Cd1 O6 Sn2 Zn1 [R3, No. 146] by DFT (LDA) => conduction-band effective mass 0.18 m₀
tetragonal lanthanum vanadate, +2% uniaxial deformation along [001] by DFT-PBEsol => unit-cell parameter a 7.380 angstrom, lattice constant c 6.623 angstrom, volumetric mass density 4.674 g/cm³, mean nearest-neighbor separation 1.838 angstrom, shortest V–X distance (X in the first shell) 1.718 angstrom, longest V bond length in the first coordination shell 1.718 angstrom; vs expt.: unstrained LaVO4 (I41/amd): a = 7.458, c = 6.542 Å (X-ray diffraction)
Cr1 Mn2 Pd1 [Fm-3m, No. 225] by PBEsol+DMFT => largest local d moment surviving at long times in the paramagnet 4.280 μB, largest equal-time local magnetic moment of any d shell 4.377 μB
Ag3 Co1 La2 Si4 [C222, No. 21] by DFT-PBEsol (remark: not the ground state) => bulk modulus 113 GPa